Cr2 Cu1 Pd1 (space group P4/mmm, no. 123) by r²SCAN -> magnetic moment 0.0 μB per atom
MnPd2In (space group Fm-3m), +3% biaxial strain in the (001) plane, other dimensions held by HISS -> magnetic moment 1.2 μB per atom
α-BiFeO3, (11-20) plane strained biaxially by +2%, remaining dimensions unchanged by r²SCAN -> magnetic moment 0.0 μB per atom; vs measured: BiFeO3 (perovskite): saturation moment per atom = 0.01 μB (in a saturating field, 5 K, weak ferromagnetism of canted antiferromagnet, epitaxial film, SQUID magnetometry)
Au1 In3 Nd1 (space group I4mm, no. 107), with the lattice vectors of NdCuIn3 by PBEsol+U -> magnetic moment 0.6 μB per atom
Ge1 Mn1 Mo1 V1 (space group F-43m, no. 216) by r²SCAN (remark: not the ground state; doubtful) -> magnetic moment 0.5 μB per atom
Ba2 Co3 P3 (space group Immm, no. 71), with the lattice vectors of Ba2Pd3P3 by GGA-PBEsol -> magnetic moment 0.1 μB per atom
Cd1 Mn3 O4 (space group Pmmm, no. 47) by PBEsol+SOC (remark: not the ground state) -> magnetic moment 1.9 μB per atom
Co2 Pt1 Sc1 (space group P4/mmm, no. 123), ferromagnetic alignment by HSE -> magnetic moment 0.7 μB per atom
Mn1 Pt2 Ta1 (space group I4/mmm, no. 139) by BEEF-vdW -> magnetic moment 0.7 μB per atom
Ca3 Fe1 Mn2 O9 (space group P3m1, no. 156) by HSE -> magnetic moment 0.3 μB per atom
Cr1 Ir3 (space group Pm-3m, no. 221), strained +0.75% in shear between [110] and [001] by r²SCAN -> magnetic moment 0.3 μB per atom
Co3 Ni1 (space group P-6m2, no. 187), external pressure of 4 GPa by GGA-PBEsol -> magnetic moment 1.3 μB per atom
Cu1 F6 Zr1 (space group P21/c, no. 14) by TASK -> magnetic moment 0.1 μB per atom
Al2 Co1 O8 S1 (space group Cmmm, no. 65), under biaxial strain of +1.6% in the (001) plane by HSE12s -> magnetic moment 0.1 μB per atom
Mg1 Mn4 Se1 Te4 (space group R3m, no. 160) by GGA-PBEsol -> magnetic moment 2.0 μB per atom
Co2 Ge1 Pt1 Ti1 (space group Amm2, no. 38), external pressure of 6 GPa by GGA-PBEsol -> magnetic moment 0.0 μB per atom
Ca1 Ce3 Se4 (space group Cmmm, no. 65) by HSE -> magnetic moment 0.4 μB per atom
Au7 Cr1 (space group P4/mmm, no. 123) by r²SCAN -> magnetic moment 0.6 μB per atom
Cd2 Cu4 Mg1 Mn1 (space group P4/mmm, no. 123) by r²SCAN -> magnetic moment 0.0 μB per atom
Co1 Pt1 (space group P-3m1, no. 164), under biaxial strain of +1% in the (0001) plane by LDA -> magnetic moment 1.0 μB per atom; vs measured: unstrained Co1 Pt1 (L1_0, P4/mmm): saturation moment per atom = 0.95 μB (sample only partially ordered, neutron diffraction)
Co4 Ni1 Rh3 (space group P4mm, no. 99), -2.25% strain along the [110] axis, no transverse cell relaxation by r²SCAN -> magnetic moment 1.3 μB per atom
D88 Mn5Ge3, under biaxial strain of +2.4% in the (0001) plane by TM -> magnetic moment 1.7 μB per atom; vs measured: Mn5Ge3 (P63/mcm): net moment = 1.62 μB/atom (on a bulk sample)
Br2 Cl2 Cr1 Rb2 (space group I4/mmm, no. 139) by r2SCAN+SOC -> magnetic moment 0.6 μB per atom
Ca1 Cl4 I2 Rb1 V1 (space group C2, no. 5), in the ferromagnetic phase by GGA-PBEsol -> magnetic moment 0.2 μB per atom
Fe1 O4 Rb2 (space group Cmcm, no. 63), in the ferromagnetic phase by AM05 -> magnetic moment 0.3 μB per atom
Ba2 O6 Pr1 Ru1 (space group P4/mmm, no. 123), ordered P4/mmm structure with 67% unlike-atom pairs by HSE12s -> magnetic moment 0.3 μB per atom
LiMnAu2 (space group Fm-3m), spins up-up-down-down by PBEsol+SOC -> magnetic moment 0.0 μB per atom
Hf2V2SSe7 (space group P3m1) by HSE06+D3(BJ) -> magnetic moment 0.2 μB per atom
Mn4 Pt5 (space group I4/mmm, no. 139) by SOGGA11 -> magnetic moment 1.7 μB per atom
Ni5 Pt1 (space group P-62m, no. 189) by GGA-PBEsol -> magnetic moment 0.6 μB per atom
Co1 Ga1 Hf1 Rh1 (space group F-43m, no. 216) by GGA-PBEsol -> magnetic moment 0.2 μB per atom
D019 Co3Pt, ferromagnetic alignment by WC -> magnetic moment 1.4 μB per atom